DFT-HSE06 gives PdS2 in No. 166 a computed electronic band gap of 0.81 eV. Experiment gives PdS2 (Pbca) a band gap of 0.7 eV.